Calculated properties

tetragonal Mn₂CrBa₂P₂O₂ (I4/mmm), start: r²SCAN by spin-polarised G0W0 from r2SCAN (with PBEsol+U's spin-orbit coupling added) => band gap by G0W0 from r2SCAN with spin-orbit coupling 1.11 eV, splitting of the conduction edge between the spins by G0W0 from r2SCAN with spin-orbit coupling 0.00 eV, margin from the conduction edge up to the lowest empty d level by G0W0 from r2SCAN with spin-orbit coupling 0.00 eV
rhombohedral ReFeMn₂O₆ (R3) by r2SCAN+U => largest atomic moment 4.08 μB, magnetisation 0.00 T, lead of parallel spins over the best other order -39 meV per magnetic atom [expt.: ReFeMn2O6 (P21/c): ordered moment 4.86 μB (for Fe, 1.5 K, neutron powder diffraction), saturation moment per atom 0.5 μB (magnetisation)]
trigonal Ga₃Fe₂Mn₄ (P3̄m1) by r2SCAN meta-GGA => density 7.34 g/cm³, energy above competing phases 52 meV/atom, cohesive energy 3.55 eV/atom, states at Fermi level 0.57 per eV per atom
orthorhombic Mo₄YN₅ (Pbcm) by r2SCAN meta-GGA => volume 12.1 Å³/atom